| Formula | Symmetry | System | Theory | Remark | Result | observed |
|---|---|---|---|---|---|---|
| InAlSb2 | P3m1 | +1% uniaxial strain along [11-20] | GLLB-SC | - | theoretical band gap 0.83 eV | - |
| Li1 O1 P1 S1 | P3m1, No. 156 | - | DFT-PBEsol | - | mean electron effective mass 0.33 electron masses | - |
| marcasite ferrous disulfide | - | - | DFT-PBE | - | volume 13.6 Å³ per atom | volume 13.61 Å³/atom (diffraction) |
| orthorhombic LaBCO | - | -1% uniaxial strain along [001] | optB88-vdW | doubtful | density of states within about 0.4 eV of the Fermi level 0.391 states/eV per atom | - |
| S2 Se5 Sn7 | R-3m, No. 166 | - | MACE-MPA-0 (machine-learned potential) | - | volume 26.9 Å³ per atom | - |
| L12 PdCu3 | Pm-3m | - | DFT-PBE | - | density 9.562 g/cm³; mean distance to the nearest neighbour 2.632 Å; lattice constant a 3.723 Å; mean distance from the Cu site to its 12 nearest neighbours 2.632 Å | a = 3.65 Å (L1_2) |
| ordered GaP<sub>0.5</sub>Sb<sub>0.5</sub> | R3m, No. 160 | - | DFT-PBEsol | - | formation energy -0.18 eV per atom | - |
| Hf1 Ti2 | C2/m, No. 12 | -2.4% uniaxial strain along [001] | DFT-r2SCAN | - | volume 18.8 Å³ per atom | - |
| InGaO3 | Cm | +1.2% biaxial strain in the (001) plane | DFT-PBEsol | doubtful | hole mass (harmonic mean over directions) 3.735 m_e | - |
| ordered Si<sub>0.5</sub>Ge<sub>0.5</sub> | P-6m2, No. 187 | -1.5% biaxial strain in the (10-10) plane | Tersoff (force field) | - | volume 20.8 Å³ per atom | - |
| Sc2Ge2Te5 | P-3m1 | +1% biaxial strain in the (0001) plane | rev-vdW-DF2 | - | lattice constant a 4.212 Å; lattice constant c 16.95 Å; density 5.569 g/cm³; mean distance to the nearest neighbour 2.926 Å; shortest distance from Ge to its first shell of neighbours 2.972 Å; longest distance from Ge to its first shell of neighbours 3.004 Å | - |
| C1 N1 Ti1 V1 | P4/mmm, No. 123 | - | PW91 | - | density of states within about 0.2 eV of the Fermi level 0.518 states/eV per atom; mean Fermi velocity 4.976 10⁵ m/s | - |
| ordered Ta<sub>0.2</sub>Nb<sub>0.8</sub>N | R-3m, No. 166 | - | DFT-PBEsol | doubtful: it includes the strain energy of another functional's geometry | formation energy -1.18 eV per atom | - |
| Co1 Ni1 Ru1 Si6 | P3m1, No. 156 | - | revTPSS | doubtful: it includes the strain energy of another functional's geometry | formation energy -0.44 eV per atom | - |
| Al1 B1 P2 | P3m1, No. 156 | - | DFT-HSE06 | - | theoretical band gap 1.20 eV | - |
| Hf2TiSnO8 | P2 | - | DFT-PBEsol | - | theoretical smallest direct gap 3.016 eV | - |
| ordered SnS<sub>0.5</sub>Se<sub>0.5</sub> | - | two-dimensional (2D) nanosheet, on the lattice of Ge2SSe | DFT-PBEsol | - | mean distance to the nearest neighbour 2.652 Å; height between the outermost atoms 3.308 Å; mean distance from the Sn site to its first shell of neighbours 2.775 Å | - |
| Ge2 Sb1 Sc1 Se5 | P3m1, No. 156 | -3% uniaxial strain along [1-100] | GLLB-SC | - | theoretical band gap 0.56 eV | - |
| Sr2FeNbO6 | P4/mmm | - | DFT-PBE | - | formation energy -2.51 eV per atom | - |
| Mo1 S2 Se2 V1 | P-6m2, No. 187 | +2.4% biaxial strain in the (0001) plane | PBE+D3(BJ) | - | net magnetic moment 0.15 μB per atom | - |
| AlCl3 | C2/m, no. 12 | ε_biax = -1% in the (001) plane | PBE+D3(BJ) | - | lattice constant a 5.872 Å; lattice constant b 10.16 Å; lattice constant c 6.164 Å; density 2.533 g/cm³; mean distance to the nearest neighbour 2.322 Å; shortest distance from Cl to its first shell of neighbours 2.321 Å | AlCl3 (C2/m): a = 5.914, b = 10.234, c = 6.148 Å (diffraction structure refinement, on the paper's own axes); unstrained AlCl3 (D015, C2/m): density 2.44 g/cm³ |
| Hf1 N4 Nb2 Ti1 | P2/m, No. 10 | - | MACE-MPA-0 (machine-learned potential) | - | formation energy -1.39 eV per atom | - |
| Al1 Ga1 In1 N3 | P3m1, No. 156 | - | LAK | - | mean electron effective mass 0.19 electron masses | - |
| SnGe4Si | P3m1 | -1.5% biaxial strain in the (11-20) plane | DFT-PBE | - | energy relative to the unstrained cell 4.425 meV/atom; mean in-plane stress, positive in tension -1.995 GPa | - |
| dilithium oxide (Li<sub>2</sub>O) | Pn-3m, No. 224 | - | WC | - | formation energy -1.67 eV per atom | Li2O (Fm-3m): formation enthalpy -596 kJ/mol, or -2.06 eV/atom (298 K) |
| Pb1 Te2 Zn1 | R3m, No. 160 | - | PET-OMAD-S (machine-learned potential) | - | lowest optical phonon at the zone centre (negative if imaginary) 20.59 cm⁻¹ | - |
| Zn4SSe2Te | Amm2 | - | revPBE+D3(BJ) | - | mean electron effective mass 0.13 electron masses | - |
| Ta2NbWO8 | P2/m | - | DFT-PBEsol | doubtful: it includes the strain energy of another functional's geometry | formation energy -2.43 eV per atom | - |
| Cd1 Sb2 Zn2 | P-3m1, No. 164 | - | DFT-PBE | - | volume 24.9 Å³ per atom | - |
| ordered MoS<sub>0.25</sub>Se<sub>1.75</sub> | Pm, No. 6 | +2.4% uniaxial strain along [100] | PBE+D3(BJ) | - | theoretical smallest direct gap 1.082 eV | - |
| Ge2 Si1 | P-3m1, No. 164 | - | DFT-r2SCAN | - | lowest optical phonon at the zone centre (negative if imaginary) 69.27 cm⁻¹ | - |
| Mo3 Nb1 Se8 | Pmm2, No. 25 | -3% uniaxial strain along [001] | PBE+D3(BJ) | - | volume 19.6 Å³ per atom | - |